DFT results

Experiment gives NbSe2 (P-6m2) a volume of 21.56 Å³/atom (diffraction). MACE-MPA-0 (machine-learned potential) gives NbSe2 [No. 88] (remark: doubtful) a volume of 23.8 Å³ per atom.

r2SCAN gives TaS [No. 194] an elastic constant C13 of 157.4 GPa, an elastic constant C33 of 346.1 GPa, an elastic constant C44 of 177.3 GPa, a Poisson's ratio (Hill average) of 0.287, a longitudinal speed of sound in a polycrystal of 5.484 km/s and a transverse speed of sound in a polycrystal of 2.999 km/s.